First-principles data

- TiPtSe₂Te₂ [Pm, No. 6], 2D sheet, 1 monolayer: rev-vdW-DF2 (remark: doubtful) WF 5.1 eV
- AuCuSn₂ [P3̄m1, No. 164], (101̄0) face, 14.7 Å thick film: DFT (PBEsol) WF 4.3 eV
- AlB2-type titanium diboride, (112̄0) face, 9.1 Å thick film: DFT (PBEsol) WF 4.6 eV; vs observed: TiB2 (P6/mmm): work function = 3.95 eV (Richardson constant A = 35 A/cm2/K2, thermionic emission)
- 2H-TaS2 [P63/mmc], sheet, 3 layers: PBE+D3(BJ) WF 5.9 eV; vs observed: TaS2 (P63/mmc): work function = 5.6 eV